Calculated properties

MACE-MPA-0 (machine-learned potential) gives ordered In0.4Ga0.2Al0.4P in Cm, #8 (+1.5% (100) biaxial strain) a strain energy of 4.811 meV atom⁻¹ and an average in-plane stress (tensile positive) of 2.204 GPa.
DFT (PBE) gives barium copper ruthenium arsenide (BaCuRuAs2) in I-4m2, #119 (+1% uniaxial deformation along [001]) an average Poisson strain of -0.337 %.
PET-OMAD-S+D3(BJ) (machine-learned potential) predicts that ordered GaP0.4As0.6 in I-4m2, #119 (-0.5% uniaxial deformation along [100]) has an average volume per atom of 21 A^3/atom.
PW91 predicts that hafnium niobium oxide (Hf2NbO6) in P-3m1, #164 has a DOS within ~0.2 eV of EF of 0.696 states/eV per atom.
DFT (r2SCAN) gives Sn2Pb3Si3 in Pm a DOS within ~0.2 eV of EF of 0.248 states/eV per atom.
DFT (PBEsol) gives a two-dimensional structure of cobalt chloride an E_form of -0.6 eV per atom.
DFT (PBE) gives ordered AgCl0.5Br0.5 in Imma, #74 (+3.6% equibiaxial strain in (001), other strain components zero) a strain energy of 13.01 meV atom⁻¹ and an average in-plane stress (tensile positive) of 2.537 GPa.
SCAN predicts that Ni2Ti2As3F3 in R3 (remark: doubtful: it includes the strain energy of another functional's geometry) has an E_form of -1.3 eV per atom.
DFT-LDA gives intermetallic TiZn2 in Fd-3m, #227 an average volume per atom of 14 A^3/atom. In the lab, TiZn2 (P63/mmc) shows a volume of 15.19 Å³/atom (diffraction).
PET-MAD-S 1.6 (machine-learned potential) gives HfSi4C5 in I-4, #82 a frequency of the lowest Γ-point optical mode (negative values denote imaginary frequencies) of 207.2 cm^-1.
RPBE gives cesium tantalum vanadium sulfide (Cs2TaVS6) in Fm-3m, #225 an average volume per atom of 24 A^3/atom.
HSE06@PBE gives ordered In0.5Al0.5P0.5As0.5 in P3m1, #156 (-0.8% (0001) biaxial strain) a computed VBM–CBM gap of 1.3 eV.